DFT results

- HfPd [Pnma, No. 62]: DFT-r2SCAN calculated band gap 0.00 eV
- LiMgMn3N3 [P21/m]: DFT-r2SCAN energy of formation -0.51 eV/atom
- Se8IBr [P1, No. 1]: rev-vdW-DF2 volume 27.4 Å³/atom
- tristrontium dibismuthide (Sr3Bi2) [R-3c, No. 167]: DFT-PBE calculated band gap 0.52 eV
- K2PdI2Br4 [C2/m, No. 12]: r2SCAN+rVV10 density 4.40 g/cm³, energy above competing phases 22 meV/atom, cohesive energy 2.70 eV/atom
- NiMnF4 [Cmmm]: r2SCAN+U density 4.33 g/cm³, energy above competing phases 6 meV/atom
- Rb2As3 [Fmmm, No. 69]: DFT-r2SCAN net moment 0.00 μB/atom
- CsV(CO3)2 [R-3]: DFT-r2SCAN largest atomic moment 1.52 μB, magnetisation 0.00 T
- Li2TlPS4 [I-42m, No. 121]: r2SCAN+rVV10 density 3.69 g/cm³, energy above competing phases 3 meV/atom, cohesive energy 3.57 eV/atom
- CrSeI [I41md]: DFT-PBE largest atomic moment 2.89 μB, magnetisation 0.43 T, lead of parallel spins over the best other order 33 meV per magnetic atom
- cubic Sc3In: DFT-PBE volume 23.3 Å³/atom; vs measured: Sc3In (P63/mmc): volume 23.13 Å³/atom (diffraction)
- Hf2SeS5 [Pm, No. 6]: HSE06+D3 calculated least direct gap 1.55 eV, density 6.13 g/cm³, energy above competing phases 33 meV/atom
- Sc4Hf3O12 [R3]: DFT-r2SCAN net moment 0.00 μB/atom
- LaCuAu [P63/mmc, No. 194]: DFT-r2SCAN energy of formation -0.60 eV/atom
- Cd4Te3Se [I-42m, No. 121]: DFT-HSE06 net moment 0.00 μB/atom
- Co5O9 [Immm, No. 71]: DFT-r2SCAN calculated band gap 0.00 eV
- CrWCl6 [R-3, No. 148]: r2SCAN+U volume 21.8 Å³/atom
- Fe3O2Br5 [Imm2, No. 44]: r2SCAN+U+rVV10 volume 26.1 Å³/atom
- Ba2Co3O7 [P-421m, No. 113]: r2SCAN+U (remark: the magnetic order is undecided) largest atomic moment 2.89 μB, magnetisation 0.00 T
- Na2MnGe2Se6 [I4/mcm, No. 140]: r2SCAN+rVV10 largest atomic moment 4.29 μB, magnetisation 0.00 T, lead of parallel spins over the best other order -8 meV per magnetic atom
- Mn2Co4GaAs [P4/mmm, No. 123]: DFT-r2SCAN energy of formation -0.25 eV/atom
- K3NaNi2As4 [Pmmn, No. 59]: r2SCAN+rVV10 volume 24.0 Å³/atom
- Li2Mn3V2Cl12 [C2/m, No. 12]: DFT-PBE density 2.94 g/cm³, energy above competing phases 55 meV/atom, cohesive energy 3.51 eV/atom
- CuSi2P3 [Imm2, No. 44]: DFT-PBE density 3.23 g/cm³, energy above competing phases -69 meV/atom, cohesive energy 4.07 eV/atom, states at Fermi level 0.08 per eV per atom